First-principles data

## W2Si (space group #70), (0 1 2) surface plane
r2SCAN+rVV10 results
surface energy σ: 3.1 J m-2

## KSnAs (space group #186)
HSE06+D3 results
calculated minimum direct band gap: 1.17 eV
calculated E_g (with SOC): 1.12 eV
ρ: 4.35 g/cm^3
formation energy ΔE_cp relative to the most competing phases: -30 meV per atom
observed: optical gap = 0.65 eV (from a Tauc plot for an indirect gap, at an unstated temperature, by diffuse reflectance)

## AlSiO3 (space group P-31m), temperature: 300, mass of: Al, mass: 69.7
Boltzmann equation in r2SCAN, with Al's mass set to 69.7 results
relative coherence contribution to the lattice thermal conductivity at 300 K (BTE, r2SCAN, one element's mass changed): 1.00 %
four-phonon contribution to the total scattering rate of heat-carrying phonons at 300 K with one element's mass modified (BTE, r2SCAN): 2.0 %
phonon MFP at 50% κ_L accumulation at 300 K from the r2SCAN BTE with the atomic mass of one element modified: 283.1 nm
κ_L along a at 300 K (BTE, r2SCAN, one element's mass modified): 64.00 W/m·K
b-axis lattice thermal conductivity at 300 K (BTE, r2SCAN) with the atomic mass of one element changed: 64.00 W/m·K
κ_ph ∥ c (300 K, phonon BTE, DFT-r2SCAN, modified mass for one element): 33.57 W/m·K

## PrMg4Ga2 (space group #65)
r2SCAN, with independent particles results
imaginary part of the film's refractive index at 365 nm: 3.28
index of refraction of the film at 365 nm: 1.34

## BaAgSeF (space group P4/nmm)
rev-vdW-DF2 results
net magnetic moment μ: 0.0 μ_B/atom

## HgCrTeO6 (space group #15)
r²SCAN results
cell volume per atom: 13 Å³/atom

## YAuS2 (space group #194), (10-10) surface plane
r²SCAN results
surface energy σ: 0.5 J m-2

## AlTe (space group #166)
a calculation of effective masses (r2SCAN on HSE06+D3's structure, without spin-orbit coupling) results
DOS effective mass of electrons m_de: 1.16 m_0
valence-band DOS effective mass: 0.54 m_0
direction-averaged hole mass: 0.35 m_0
minimum CB to CB+1 separation ΔE_min around the CBM: 0.53 eV
lightest principal electron mass: 0.26 m_0
heaviest principal electron mass: 0.50 m_0

## Nb2Pd8Pt (space group #12)
r²SCAN results
net magnetic moment μ: 0.0 μ_B/atom

## Ga2Se3 (space group #109)
r²SCAN results
rigidity modulus: 17 GPa
Young's modulus of elasticity: 43 GPa
observed: Ga2Se3 (F-43m): Young's modulus = 60.5 GPa (Berkovich nanoindentation)

## Sc3HfSi8 (space group #25)
r²SCAN results
rigidity modulus: 82 GPa
Young's modulus of elasticity: 194 GPa

## ordered Mg0.5Cd0.5Te (space group #115)
r²SCAN results
rigidity modulus: 14 GPa
Young's modulus of elasticity: 37 GPa

## Ac2Hg2Sn3 (space group #12)
r²SCAN results
calculated energy band gap: 0.0 eV

## Ga4GeSb2Te (space group #121), temperature: 300
HSE06+D3 results
highest principal lattice thermal conductivity at 300 K from the Peierls–Boltzmann equation with the HSE06 hybrid functional: 16.44 W/m·K
κ_L,avg (300 K, isotopically pure, BTE, HSE06): 16.26 W/m·K
HSE06-BTE ratio of four-phonon to total scattering for heat-conducting modes at T = 300 K: 11.9 %
HSE06 BTE mean free path Λ_50 at 50% thermal conductivity accumulation at 300 K: 172.0 nm
BTE-calculated a-axis lattice thermal conductivity κ_L at T = 300 K at the HSE06 level: 16.44 W/m·K
κ_L along b at 300 K (BTE, HSE06): 16.44 W/m·K

## LaRhIn5 (space group #123), (1 0 0) surface plane
r²SCAN results
surface energy σ: 0.9 J m-2

## SrO2 (space group #139), spin polarisation off
r2SCAN+rVV10 results
formation energy per atom: -2.2 eV/atom
observed: SrO2 (I4/mmm): formation enthalpy = -153.6 kcal/mol (298 K)

## Sc8ZrN6 (space group #148), (2-1-13) surface plane
r²SCAN results
vacuum work function: 3.0 eV

## Rb3NaTe2 (space group Ibam)
HSE06 results
formation energy per atom: -1.1 eV/atom

## Sr3In2P4 (space group #15), temperature: 300, mass of: In, mass: 69.7
Boltzmann equation in r2SCAN, with In's mass set to 69.7 results
directionally averaged κ_L at 300 K from the r2SCAN phonon BTE with one element's mass altered: 1.21 W/m·K
maximum directional κ_L at 300 K from the r2SCAN phonon Boltzmann transport equation with one element's mass modified: 1.37 W/m·K
lowest directional κ_L at 300 K (r2SCAN, phonon BTE, mass of one element altered): 1.07 W/m·K
ratio of κ_ph along the most conductive direction to that along the least conductive at 300 K with one element assigned a different mass (Boltzmann transport, r²SCAN meta-GGA): 1.29
direction-averaged κ_L at 300 K without isotope scattering (r2SCAN phonon BTE, modified atomic mass for one element): 1.21 W/m·K
mean relative phonon linewidth at 300 K (BTE, r2SCAN, one element's mass changed): 3.28 %

## ordered Ga0.5Al0.5N (space group #33)
r²SCAN results
remark: without LO-TO splitting
highest phonon wavenumber at q = 0 (without LO–TO splitting): 750 1/cm

## CuHg2AlSe4 (space group #82)
r2SCANh results
net magnetic moment μ: 0.0 μ_B/atom

## TbFeGe (space group #129)
r²SCAN results
remark: 4f moments left out
net magnetic moment μ: 0.9 μ_B/atom

## AgMg2GaS4 (space group #31)
r2SCAN+rVV10 results
formation energy per atom: -1.1 eV/atom

## Sr5Nb4O15 (space group #165)
HSE06 results
calculated energy band gap: 4.5 eV
observed: band gap = 4.04 eV (powder, diffuse reflectance onset)